With r2SCAN meta-GGA, we obtain for Ti₂CuPdAl₂ (No. 12) a volume of 15 Å^3/atom. With HSE06 hybrid DFT, we obtain for FrCs3I4 (Cmmm) a volume of 61 Å^3/atom. Calculations on Ce₂Rh (No. 166) with DFT (PBEsol) yield a volume of 23 Å^3/atom. Calculations on B₄P₂AsSb (No. 25) (at 10 GPa) with GFN1-xTB (tight binding) yield a volume of 13 Å^3/atom. Calculations on Sb₂Al₃P₅ (No. 119) (at 3 GPa) with GAM yield a volume of 23 Å^3/atom. With r2SCAN meta-GGA, we obtain for TaMo₂ (No. 123) a volume of 16 Å^3/atom. Calculations on Hf2PtNiGe2 (R3m) with HSE06 hybrid DFT yield a volume of 18 Å^3/atom. Calculations on MgCu₂SiOTe₃ (No. 8) with DFT-LDA yield a volume of 21 Å^3/atom. With DFT (PBEsol), we obtain for Zr2InS4 (P2/m) a volume of 24 Å^3/atom. With SevenNet-0 (machine-learned potential), we obtain for B20 PtAl a volume of 15 Å^3/atom. Calculations on PbZn₃Hg₂S₅Se (No. 8) with DFT-LDA yield a volume of 22 Å^3/atom. In experiments on AgAlTe2 (I-42d), the volume is 29.31 Å³/atom (diffraction). Calculations on AgAlTe₂ (No. 166) with PET-OMat-S+D3(BJ) (machine-learned potential) yield a volume of 29 Å^3/atom. With DFT-LDA, we obtain for ordered Nb₀.₅Ta₀.₅Al (No. 65) a volume of 16 Å^3/atom. With SCAN+rVV10, we obtain for ordered In₀.₅Al₀.₅Se (No. 140) a volume of 25 Å^3/atom. With PET-OMAD-S (machine-learned potential), we obtain for ScAgSe₂ (No. 164) a volume of 21 Å^3/atom. With mBEEF, we obtain for V₃Cr (No. 123) a volume of 12 Å^3/atom. With SevenNet-l3i5 (machine-learned potential), we obtain for Ba₂AlTaO₆ (No. 225) a volume of 13 Å^3/atom. With TM, we obtain for CdBe₃S₃Se (No. 25) (-3% uniaxial strain along [100]) a volume of 17 Å^3/atom. With r2SCAN meta-GGA, we obtain for Ga₂Te₃ (No. 109) a volume of 36 Å^3/atom. With r2SCAN meta-GGA, we obtain for TaRuNiCu (No. 47) a volume of 13 Å^3/atom. Calculations on ordered Na₀.₇₅Li₀.₂₅HS (No. 1) with DFT (PBEsol) yield a volume of 20 Å^3/atom. With DFT (PBEsol), we obtain for SrZrO2S (P4mm) a volume of 18 Å^3/atom. Calculations on Nb4Rh4Sn3Sb (P-43m) with r2SCAN meta-GGA yield a volume of 20 Å^3/atom. Calculations on LaAg₅ (No. 216) with vdW-DF yield a volume of 22 Å^3/atom.